Crystal	Space group	Case	Method	Vacuum work function [eV]	expt.
orthorhombic Zr4CN	Cmmm	(010) face, 15.3 Å thin film	DFT (PBE)	3.1	-
tetragonal Fe2As	P4/nmm	(100) surface, 7.3 Å film	DFT (PBE)	4.5	-
tetragonal AgCuSn	I4/mmm	(100) face, 4.1 Å thin film	DFT (PBEsol)	4.3	-
3R-TaS2	R3m	sheet, 1 layer	DFT (PBE)	6.0	TaS2 (P63/mmc): work function = 5.6 eV